DFT results

Q: What does MACE-MPA-0 (machine-learned potential) give for Eu2OTe (R-3m) (+1.6% uniaxial strain along [11-20])?
A: The atomic volume is 24.1 Å³ per atom.

Task: estimate the SevenNet-l3i5 (machine-learned potential) result for trigonal hafnium zirconium titanium nitride (HfZrTiN3) (P3m1).
Answer: elastic constant C44 149.2 GPa, VRH Poisson's ratio 0.291, polycrystalline longitudinal elastic wave velocity vl 6.889 km/s, transverse wave speed cT in a polycrystalline solid 3.738 km/s and Debye temperature from elastic constants 554.4 K

Task: estimate the DFT (PBE) result for rhombohedral lanthanum aluminate (R-3c) (-0.8% biaxial strain in the (0001) plane).
Answer: me* 0.87 m_e

Task: estimate the DFT (PBEsol) result for tetragonal ordered ScVGe0.5Si0.5 (P4mm).
Answer: N(E) within ~0.2 eV of EF 0.974 states/eV per atom, degree of spin polarisation around EF 3.14 % and highest spin moment of any atom 0.173 μB

Q: What does MACE-MPA-0 (machine-learned potential) give for Co2HfGa2 (I4/mmm)?
A: The incompressibility is 156 GPa.

Task: estimate the DFT (PBEsol) result for CdBe3SeTe3 (Pmm2) (remark: without LO-TO splitting).
Answer: highest phonon wavenumber at q = 0 (without LO–TO splitting) 515 cm^-1

Task: estimate the PBEsol+D3 result for a freestanding sheet of ordered Ge0.5Sn0.5I2 (+1.5% biaxial strain in its plane) (remark: doubtful).
Answer: harmonic mean of the directional hole effective masses 0.950 m_e

Task: estimate the DFT (r2SCAN) result for rhombohedral scandium indium gallium nitride (Sc3In2GaN6) (R3).
Answer: εs 12.6

Q: What does DFT (PBEsol) give for orthorhombic Sr2OBr2 (Cmmm)?
A: The me* is 0.41 m_e.

Q: What does DFT (PBEsol) give for trigonal ordered In0.5Al0.5Sb (P3m1) (+1.5% uniaxial strain along [11-20], other dimensions held)?
A: The minimum optical phonon frequency ω_min at the Γ point (imaginary modes negative) is 35.84 cm^-1.

Q: What does SCAN give for monoclinic ordered Si0.5Ge2.5N4 (Pm)?
A: The me* is 0.29 m_e.

Task: estimate the DFT (PBEsol) result for tetragonal Mn3Ga (+3% uniaxial strain along [100], other dimensions held).
Answer: N(E) within ~0.2 eV of EF 0.841 states/eV per atom, average Fermi velocity 2.814 10⁵ m/s, degree of spin polarisation around EF -49.89 %, highest spin moment of any atom 2.624 μB and uniaxial stress σ (positive in tension) 5.760 GPa
Experiment gives unstrained Mn3Ga (D0_22, I4/mmm) an ordered moment of 3.29 μB (for Mn, 2b site, total magnitude, tilted 21 deg from c-axis, neutron diffraction).

Task: estimate the DFT (LDA) result for cubic Li-Sc-Au-Sn compound LiScAuSn (F-43m).
Answer: N(E) within ~0.2 eV of EF 0.538 states/eV per atom and average Fermi velocity 4.042 10⁵ m/s

Q: What does DFT (r2SCAN) give for tetragonal ordered Sr0.5Ca0.5TiO3 (P4mm)?
A: The me* is 0.62 m_e.

Q: What does DFT (LDA) give for rhombohedral Na4MnSiF12 (R-3m)?
A: The magnetic moment per atom is 0.17 μB/atom.

Q: What does PET-OMAD-S+D3(BJ) (machine-learned potential) give for cesium tin(IV) iodide double perovskite (-2% uniaxial strain along [001])?
A: The atomic volume is 38.9 Å³ per atom.
Measurements on unstrained Cs2SnI6 (Fm-3m) find a volume of 43.67 Å³/atom (293 K, diffraction).

Task: estimate the DFT (PBE) result for cubic nickel(II) sulfide (Fm-3m) (+1.5% uniaxial strain along [111]).
Answer: atomic volume 13.3 Å³ per atom
In the lab, unstrained NiS (R3m) shows a volume of 14.02 Å³/atom (diffraction).

Q: What does PET-MAD-S 1.6 (machine-learned potential) give for Sc2TaNbO8 (I-4)?
A: The atomic volume is 10.9 Å³ per atom.

Q: What does DFT (PBE) give for orthorhombic ordered CGe0.5Si2.5 (Cmm2)?
A: The N(E) within ~0.2 eV of EF is 0.105 states/eV per atom.

Task: estimate the DFT (PBEsol) result for tausonite (strontium titanate) (-3.6% biaxial strain in the (110) plane, other dimensions held).
Answer: ⟨ε∞⟩ 6.280
As measured, unstrained SrTiO3 (Pm-3m) has an electronic permittivity of 6.1 (refractive index squared).

Q: What does SevenNet-0 (machine-learned potential) give for tetragonal tantalum arsenide (I41md)?
A: The atomic volume is 17.7 Å³ per atom.

Task: estimate the DFT (PBEsol) result for orthorhombic silver mercury sulfide (AgHgS) (Cmcm).
Answer: ρ_calc 7.570 g/cm3, average nearest-neighbor distance 2.450 Å, lattice parameter along the a axis 5.272 Å, unit-cell parameter b 8.131 Å, c-axis lattice parameter 6.970 Å and average Hg-site bond length (3 nearest neighbors) 2.748 Å

Task: estimate the SevenNet-0+D3(BJ) (machine-learned potential) result for tetragonal Li4SrTe2Br2 (P4/mmm) (on the lattice of Li4SrSe2Br2).
Answer: elastic constant C11 62.83 GPa, elastic constant C12 29.42 GPa, elastic constant C13 39.65 GPa, elastic constant C33 78.62 GPa and elastic constant C44 -8.13 GPa

Task: estimate the DFT (PBE) result for monoclinic tin tungsten oxide (SnWO5) (Pm) (+1.8% shear strain between [100] and [010]).
Answer: shortest W nearest-neighbour distance 1.809 Å and distance from tungsten to the furthest atom in its first coordination sphere 2.074 Å